Computed values

According to HSE06 hybrid DFT, a sheet of Hf3ZrSe4Te4 (+3% biaxial strain in its plane) has a theoretical bandgap energy of 0.74 eV.
According to HSE06 hybrid DFT, Ga4TeSe3 (P3m1) has a theoretical bandgap energy of 1.42 eV.
At the PBEsol+D3(BJ) level, Al4TeSe2S (P3m1) shows a theoretical bandgap energy of 0.31 eV.
According to DFT (PBE), Fe2SnPb (P-6m2) has a theoretical bandgap energy of 0.00 eV.
At the HSE06 hybrid DFT level, NaCl-type SrTe (+2.4% axial strain in the [001] direction) shows a theoretical bandgap energy of 2.65 eV. As measured, unstrained SrTe (Fm-3m) has a smallest direct gap of 3.6 eV (optical spectroscopy).
According to HSE06@PBE, AlGaB2N4 (Cm) (biaxial ε_∥ = -1%, (100) plane) has a theoretical bandgap energy of 5.48 eV.
At the HSE03 level, SnGeSeTe (Pmc2_1) (biaxial ε_∥ = -2%, (100) plane) shows a theoretical bandgap energy of 0.65 eV.
According to GW (G0W0@PBE), Bi2S3 (R-3m) has a theoretical bandgap energy of 0.86 eV. Experimentally, Bi2S3 (orthorhombic, Pnma) has a band gap of 1.25 eV.
According to DFT (PBEsol), CrWNb2N4 (Amm2) (+2% (001) biaxial strain, out-of-plane dimension fixed) has a theoretical bandgap energy of 0.00 eV.
At the HSE06@PBE level, LaAgO2 (P6_3/mmc) shows a theoretical bandgap energy of 4.33 eV.
According to PBE+D3(BJ), In4TeSeS2 (P3m1) (+1.5% (0001) biaxial strain, out-of-plane dimension fixed) has a theoretical bandgap energy of 0.21 eV.
At the DFT (PBE) level, YSb5O12 (R-3m) shows a theoretical bandgap energy of 3.05 eV.
At the GLLB-SC level, Zn3CdS4 (P3m1) (under +6.75% shear between [0001] and [11-20]) shows a theoretical bandgap energy of 2.72 eV. Measurements on Cd0.25Zn0.75S (alloy, P63mc) find a band gap of 3.2 eV (film, optical absorption).
According to rSCAN, AlMo3 (Immm) (under +3% shear between [010] and [001]) has a theoretical bandgap energy of 0.00 eV. As measured, unstrained AlMo3 (Pm-3n) has a band gap of 0 eV (a metal, no gap).
According to PBE0, 15R-SiC has a theoretical bandgap energy of 3.61 eV. Experiment gives it a band gap of 3.02 eV (15R, 0 K, indirect).
At the PBE0 level, AlBN2 (Pmm2) (at 6 GPa) (remark: doubtful: the step to a band edge, which was taken from another method's bands, may not hold here) shows a theoretical bandgap energy of 4.61 eV.
According to DFT (PBE), VTaO5 (I4mm) (at 20 GPa) has a theoretical bandgap energy of 0.68 eV.
According to vdW-DF-cx, ZrSrO3 (Imma) (in the SrRuO3 lattice) has a theoretical bandgap energy of 3.77 eV.
At the DFT (PBE) level, hcp La (P63/mmc) (+3% biaxial strain in the (0001) plane, other dimensions held) shows a theoretical bandgap energy of 0.00 eV. As measured, unstrained La (phase not stated) has a band gap of 0 eV (a metal, no gap).
At the WC level, a 2D slab of SnS2 (uniaxial ε = -0.8% along the shortest lattice translation) shows a theoretical bandgap energy of 1.47 eV.
At the DFT-LDA level, 2H-WSe2 (biaxial ε_∥ = +2%, (0001) plane) shows a theoretical bandgap energy of 0.81 eV. Experimentally, unstrained WSe2 (layer-type, P63/mmc) has a band gap of 1.2 eV.
According to HSE06@PBE, AlGaSb2 (Ima2) has a theoretical bandgap energy of 1.03 eV.
According to GW (G0W0@PBE), cubic TiBaO3 (under +3.6% shear between [001] and [110]) has a theoretical bandgap energy of 2.93 eV. As measured, unstrained TiBaO3 (Pm-3m) has a band gap of 3.41 eV (thermal gap from high-temperature equilibrium conductivity (above 600 C), conductivity minimum vs PO2).
According to r2SCAN0, InScY2N4 (C2/m) has a theoretical bandgap energy of 2.95 eV.